With DFT (r2SCAN), we obtain for Re2O5(OH) [Amm2] an average volume per atom of 11.9 Å^3/atom.
With DFT (r2SCAN), we obtain for LiRhSi4 [I4/mcm] an average volume per atom of 13.8 Å^3/atom.
With DFT-PBEsol, we obtain for ScTiC2 [R-3m] an average volume per atom of 11.0 Å^3/atom.
With DFT (r2SCAN), we obtain for Sr3GaSb3 [C2/m] an average volume per atom of 34.3 Å^3/atom. Experimentally, Sr3GaSb3 (P21/c) has a volume of 33.64 Å³/atom (diffraction).